Calculated properties

AgBaAs (P63/mmc) by PBEsol -> second-order elastic constant C44 29.57 GPa, Poisson's ratio (Voigt–Reuss–Hill average) 0.242, longitudinal wave speed c_L in a polycrystal 3.804 km/s, shear sound speed (polycrystalline) 2.220 km/s, elastic Debye temperature θ_D 245.3 K
Zr3CN (R32) by MACE-MPA-0 (machine-learned potential) -> second-order elastic constant C44 88.39 GPa
BiAgBa (P63/mmc) by PET-MAD-S 1.6 (machine-learned potential) -> second-order elastic constant C44 22.34 GPa, Poisson's ratio (Voigt–Reuss–Hill average) 0.229, longitudinal wave speed c_L in a polycrystal 3.049 km/s, shear sound speed (polycrystalline) 1.807 km/s, elastic Debye temperature θ_D 185.1 K; vs measured: Debye temperature 173 K (single crystal, calorimetric, low-temperature Cp/T fit with T^3 and T^5 terms)
wurtzite GaAs by PBE -> second-order elastic constant C44 32.40 GPa
FePb2Se2Te (P3m1) by PET-OMat-S (machine-learned potential) -> second-order elastic constant C44 29.76 GPa, frequency of the highest optical mode at Γ in the computed cell 148.6 cm^-1
NbTiC (P3m1) by PET-OMat-S (machine-learned potential) -> second-order elastic constant C44 33.36 GPa, frequency of the highest optical mode at Γ in the computed cell 601.0 cm^-1, Poisson's ratio (Voigt–Reuss–Hill average) 0.343, longitudinal wave speed c_L in a polycrystal 6.309 km/s, shear sound speed (polycrystalline) 3.084 km/s, elastic Debye temperature θ_D 430.4 K
Cd3HgSeSTe2 (P3m1), 1 + 1 superlattice by PET-MAD-S 1.6 (machine-learned potential) -> second-order elastic constant C44 7.84 GPa, frequency of the highest optical mode at Γ in the computed cell 259.0 cm^-1, Poisson's ratio (Voigt–Reuss–Hill average) 0.384, longitudinal wave speed c_L in a polycrystal 3.115 km/s, shear sound speed (polycrystalline) 1.354 km/s, elastic Debye temperature θ_D 144.7 K
HgZnS2 (P3m1) by Stillinger-Weber (force field) -> second-order elastic constant C44 22.92 GPa, frequency of the highest optical mode at Γ in the computed cell 449.5 cm^-1